Calculated properties

Calculations on ordered W0.5Mo0.5S2 (P-6m2, #187) with SevenNet-0+D3(BJ) (machine-learned potential) yield a volume per atom of 17.2 Å³/atom. With SevenNet-l3i5 (machine-learned potential), we obtain for BaP2 (P6/mmm) a volume per atom of 24.3 Å³/atom. With PET-MAD-S 1.6+D3(BJ) (machine-learned potential), we obtain for ordered Cd0.25Mg0.75S (Cm, #8) a volume per atom of 23.0 Å³/atom. With MACE-MPA-0 (machine-learned potential), we obtain for As4CoCu (P-1, #2) a volume per atom of 17.8 Å³/atom. Calculations on Zn4S2TeSe (I-42m) with Stillinger-Weber (force field) yield a volume per atom of 22.8 Å³/atom. Calculations on C2Hf2O2SnTi (Pm, #6) ((1,1) superlattice) with SevenNet-0 (machine-learned potential) yield a volume per atom of 14.5 Å³/atom. With GGA-PBEsol, we obtain for V (Im-3m, #229) a volume per atom of 13.0 Å³/atom. In the lab, it shows a volume of 13.86 Å³/atom (diffraction). With PET-OMAD-S (machine-learned potential), we obtain for AsCCsSc2 (P4mm, #99) a volume per atom of 28.4 Å³/atom. Calculations on Ca3Pb (Pm-3m, #221) with PET-MAD-S 1.6 (machine-learned potential) yield a volume per atom of 32.1 Å³/atom. With CHGNet 0.3.0 (machine-learned potential), we obtain for Cd2TeSe (P4/mmm) (3 + 3 superlattice) (remark: doubtful: it relaxed to a cell whose proportions differ from the given one's by over 8%) a volume per atom of 28.6 Å³/atom. Calculations on HfSSeTe2Zr (Pm, #6) ((1,1) superlattice) with PBE+D3(BJ) yield a volume per atom of 25.8 Å³/atom. Calculations on CoCuTi2 (P4/nmm, #129) with EAM (force field) yield a volume per atom of 14.5 Å³/atom. Calculations on CsAuO (Cmcm) with r²SCAN yield a volume per atom of 30.8 Å³/atom. In experiments on CsAuO (I4/mmm), the volume is 26.54 Å³/atom (diffraction). Calculations on CuInNiSb (Pm, #6) ((1,1) superlattice) with GGA-PBEsol yield a volume per atom of 17.0 Å³/atom. With GGA-PBE, we obtain for InSn (P4/mmm) (1 + 1 superlattice) a volume per atom of 27.7 Å³/atom. Calculations on NbSSe3W (Pmm2, #25) with rVV10 yield a volume per atom of 21.5 Å³/atom. With PET-OMat-S (machine-learned potential), we obtain for AlAs3GaIn (Pc, #7) ((2,2) superlattice) a volume per atom of 25.5 Å³/atom. With PET-OMat-S (machine-learned potential), we obtain for Hg2NaSr (Fm-3m, #225) a volume per atom of 30.0 Å³/atom. Calculations on cubic BaO3Zr with GGA-PBEsol yield a volume per atom of 14.7 Å³/atom. In experiments on it, the volume is 14.73 Å³/atom (diffraction). With PET-MAD-S 1.6 (machine-learned potential), we obtain for Br3Cd2Cl3Cs2 (R-3m, #166) ((2,2) superlattice) a volume per atom of 31.4 Å³/atom. Calculations on MgZnSn2O6 (Pm) (1 + 1 superlattice) with SevenNet-0+D3(BJ) (machine-learned potential) yield a volume per atom of 12.0 Å³/atom. Calculations on HfTiO4 (I-4m2) (1 + 1 superlattice) with PET-OMat-S (machine-learned potential) yield a volume per atom of 12.9 Å³/atom. With GGA-PBEsol, we obtain for AlN (F-43m, #216) a volume per atom of 10.5 Å³/atom. As measured, AlN (P63mc) has a volume of 10.43 Å³/atom (diffraction). With MEAM (force field), we obtain for face-centered cubic Pt a volume per atom of 15.0 Å³/atom. Experiment gives it a volume of 15.08 Å³/atom (diffraction). Calculations on ordered LaBr1.5Cl1.5 (P-3, #147) ((2,2) superlattice) with MACE-MPA-0 (machine-learned potential) yield a volume per atom of 29.8 Å³/atom. Calculations on In3Ga3P5As (Cm) (1 + 1 superlattice) with MACE-MPA-0+D3(BJ) (machine-learned potential) yield a volume per atom of 23.5 Å³/atom. With MACE-MPA-0 (machine-learned potential), we obtain for HgHfO3 (R-3c) a volume per atom of 13.4 Å³/atom. Calculations on LaTeF (P63mc) with r²SCAN yield a volume per atom of 28.2 Å³/atom. With GGA-PBEsol, we obtain for Fe6NiPt (P4/mmm, #123) ((2,2) superlattice) a volume per atom of 11.8 Å³/atom. Calculations on AlHf3SnZr3 (R-3, #148) ((2,2) superlattice) with r²SCAN yield a volume per atom of 21.4 Å³/atom. Calculations on ordered AlP0.5As0.5 (R3m, #160) with MACE-MPA-0 (machine-learned potential) yield a volume per atom of 21.9 Å³/atom. With PET-MAD-S 1.6 (machine-learned potential), we obtain for F4NbS2Ta (P4/mmm, #123) ((1,1) superlattice) a volume per atom of 19.4 Å³/atom.